Simulation summary

Experiment gives TiAl (L10 (γ), P4/mmm) a formation enthalpy of -75.3 kJ/mol (298 K). When tetragonal titanium aluminide (space group P4/mmm) is calculated with PET-OMAD-S (machine-learned potential), the formation energy is -0.12 eV per atom. When tetragonal CaMnRhP₂ (space group I-4m2) is calculated with DFT-LDA, the volume is 14.6 Å³ per atom. We ran PBEsol+DMFT on tetragonal VIr₂Zn (space group P4/mmm) (-1% biaxial strain in the (001) plane) and found that its largest lasting moment of a d shell in the paramagnet is 0.250 μB, its largest instantaneous moment of a d shell is 1.801 μB and its mass enhancement of the quasiparticles is 1.182. As measured, Ga2SeTe2 (defect zincblende, vacancies without long-range order, F-43m) at ambient pressure has a band gap of 1.27 eV (optical transmission and reflectance). When orthorhombic Ga₂SeTe₂ (space group Imm2) (at 8 GPa) is calculated with mBJ, the calculated smallest direct gap is 1.323 eV. We ran PET-OMat-S (machine-learned potential) on tetragonal V₂FeW (space group P4/mmm) and found that its volume is 13.4 Å³ per atom. When B19 NbPt is calculated with GGA-PBEsol, the formation energy is -0.67 eV per atom. When NaInSe2 (space group P-3m1) is calculated with PET-OMat-S (machine-learned potential), the mean lattice thermal conductivity at 300 K is 1.425 W/(m K), the lattice thermal conductivity across the c axis at 300 K is 1.689 W/(m K), the lattice thermal conductivity along the c axis at 300 K is 0.896 W/(m K) and the mean lattice thermal conductivity at 300 K with a single isotope of each element is 1.429 W/(m K). In the lab, unstrained CaO (NaCl structure, Fm-3m) shows a smallest direct gap of 6.88 eV (2 K, at X). We ran TPSSh on rock-salt CaO (space group Fm-3m) (-0.8% uniaxial strain along [110]) and found that its calculated smallest direct gap is 5.072 eV. In experiments on NbCr2 (Fd-3m), the Debye temperature is 454 K. We ran PET-OMAD-S (machine-learned potential) on cubic Laves phase NbCr₂ and found that its longitudinal speed of sound in a polycrystal is 5.048 km/s, its transverse speed of sound in a polycrystal is 1.592 km/s and its elastic Debye temperature is 226.6 K. When trigonal Pb₃SrNb₂O₉ (space group P-3m1) is calculated with SevenNet-0+D3(BJ) (machine-learned potential), the lowest optical phonon at the zone centre (negative if imaginary) is -158.7 cm⁻¹. When tetragonal CdBe₂S₃ (space group I-4m2) is calculated with GGA-PBEsol, the volume is 17.2 Å³ per atom. When tetragonal TaPd₂Pt (space group P4/mmm) (on the lattice of VPd2Pt) is calculated with GGA-PBEsol, the lowest optical phonon at the zone centre (negative if imaginary) is 126.9 cm⁻¹.